Simulation summary

Within HSE06@PBE, SnO (space group Pmn2_1, orthorhombic) (+1% biaxial strain in the (010) plane) is found to have a theoretical smallest direct gap of 2.627 eV. In the lab, unstrained SnO (P4/nmm) shows a smallest direct gap of 2.27 eV.
LiLaMo2O8 (space group I-4, tetragonal) was studied in mBJ (remark: doubtful), where its hole mass (harmonic mean over directions) equals 2.652 m_e.
Ga3AlO6 (space group Cm, monoclinic) (-2.25% biaxial strain in the (010) plane) was studied in PET-OMAD-S (machine-learned potential), where its energy relative to the unstrained cell equals 12.08 meV/atom and its mean in-plane stress, positive in tension equals -8.399 GPa.
hexagonal ZnSe (-1.5% biaxial strain in the (0001) plane) was studied in GGA-PBE, where its electron effective mass equals 0.10 electron masses. Measurements on unstrained ZnSe (zincblende) find an electron mass of 0.17 m_e (density-of-states).
HfSn3O8 (space group P-42m, tetragonal) was studied in r2SCAN meta-GGA, where its volume equals 11 Å³ per atom.
Within GGA-PBE, MnCoS (space group F-43m, cubic) is found to have a magnetic moment of 1.3 μB per atom.
Within r2SCAN meta-GGA, Cd3ZnSe4 (space group P21) is found to have a shortest distance from Se to its first shell of neighbours of 2.457 Å and a longest distance from Se to its first shell of neighbours of 2.675 Å.
WMoN2 (space group Imm2, orthorhombic) was studied in r2SCAN meta-GGA, where its volume equals 10 Å³ per atom.
Within GGA-PBEsol, MgGa2GeN4 (space group I-4) is found to have a lattice constant a of 4.504 Å, a lattice constant c of 9.098 Å, a density of 5.261 g/cm³, a mean distance to the nearest neighbour of 1.919 Å, a shortest distance from Ge to its first shell of neighbours of 1.880 Å and a longest distance from Ge to its first shell of neighbours of 1.880 Å.
Within GGA-PBEsol, cubic PbHfO3 is found to have a volume of 14 Å³ per atom. In experiments on PbHfO3 (Pbam), the volume is 13.97 Å³/atom (diffraction).
Within AM05, W2CO (space group P-6m2, hexagonal) (at 15 GPa) is found to have a theoretical band gap of 0.0 eV.
Nb4AsP3 (space group C2, monoclinic) (-3% biaxial strain in the (001) plane, other dimensions held) was studied in DFT-LDA, where its mean in-plane stress, positive in tension equals -17.93 GPa.
Within HSE06 hybrid DFT, YScO3 (space group Pm-3m, cubic) is found to have a theoretical smallest direct gap of 3.874 eV.
TiCuSb (space group P6_3/mmc, hexagonal) was studied in vdW-DF (remark: doubtful: it includes the strain energy of another functional's geometry), where its formation energy equals 0.0 eV per atom.
Within PW91, BaCaTi2O6 (space group Pm, monoclinic) (at 8 GPa) is found to have a volume of 12 Å³ per atom.
Within r2SCAN meta-GGA, ZnHgSeTe (space group P3m1, trigonal) is found to have a lowest optical phonon at the zone centre (negative if imaginary) of 24.21 cm⁻¹.
Within GGA-PBEsol, AuCuSnBi (space group P3m1, trigonal) is found to have a density of states within about 0.2 eV of the Fermi level of 0.438 states/eV per atom.
YScAl2N4 (space group Pmm2, orthorhombic) was studied in PW91, where its electron effective mass equals 0.37 electron masses.
Pt2LaZn (space group P4/mmm, tetragonal) was studied in vdW-DF (remark: doubtful: it includes the strain energy of another functional's geometry), where its formation energy equals -0.7 eV per atom.
Within DFT-LDA, Ta2PtCu (space group P4/mmm, tetragonal) is found to have a density of states within about 0.2 eV of the Fermi level of 0.926 states/eV per atom.
Within PET-OMAD-S+D3(BJ) (machine-learned potential), cubic Ag2O (space group Pn-3m, cubic) (-1.6% biaxial strain in the (001) plane) is found to have an energy relative to the unstrained cell of -0.823 meV/atom and a mean in-plane stress, positive in tension of 0.509 GPa.
Within GGA-PBE, CdZn4S5 (space group R3m) is found to have a lattice constant a of 3.907 Å, a lattice constant c of 48.32 Å, a density of 4.166 g/cm³ and a mean distance to the nearest neighbour of 2.372 Å.
Sc3FeSi2 (space group Pnma, orthorhombic) was studied in GGA-PBE, where its formation energy equals -0.6 eV per atom.
Ti2Ru3RhAl2 (space group P4/mmm) was studied in GGA-PBE, where its volume equals 14 Å³ per atom.
Within r2SCAN meta-GGA, Co (space group Im-3m, cubic) is found to have a magnetic moment of 1.9 μB per atom. Experimentally, it has a saturation moment per atom of 1.41 μB (bcc).
TaNbAs2 (space group Imm2, orthorhombic) (-1% biaxial strain in the (001) plane) was studied in r2SCAN meta-GGA, where its longest distance from Nb to its first shell of neighbours equals 2.615 Å and its strain normal to the (001) plane equals 1.050 %.
Ge3Si5 (space group Amm2, orthorhombic) (+2% biaxial strain in the (100) plane) was studied in r2SCAN meta-GGA, where its electron effective mass equals 0.20 electron masses.
Within MS2, RhPtAl2 (space group P4/mmm, tetragonal) (remark: doubtful: it includes the strain energy of another functional's geometry) is found to have a formation energy of -1.0 eV per atom.
Within r2SCAN meta-GGA, Mo3Cr3Sn2 (space group R32) is found to have a formation energy of 0.3 eV per atom.
wurtzite AlAs (+4.5% shear strain between [0001] and [11-20]) was studied in GGA-PBEsol, where its energy relative to the unstrained cell equals 4.482 meV/atom and its shear stress equals 1.391 GPa.
TiGeO4 (space group Pmmm, orthorhombic) (on the lattice of SnGeO4) was studied in GGA-PBE, where its theoretical smallest direct gap equals 0.621 eV.
Mg2Pb (space group Fm-3m, cubic) was studied in r2SCAN meta-GGA, where its volume equals 26 Å³ per atom. In experiments on Mg2Pb (Fm-3m), the volume is 26.38 Å³/atom (293 K, diffraction).